According to GFN1-xTB (tight binding), BN (Fmm2) (at 1 GPa) has a calculated smallest direct gap of 3.797 eV. As measured, BN (hexagonal (layered), P63/mmc) has a smallest direct gap of 6.42 eV (film, 300 K, photocurrent excitation spectroscopy).

At the PW91 level, zinc selenide (ZnSe) shows a calculated smallest direct gap of 1.117 eV. In the lab, ZnSe (F-43m) shows a band gap of 2.58 eV (sphalerite, at Γ).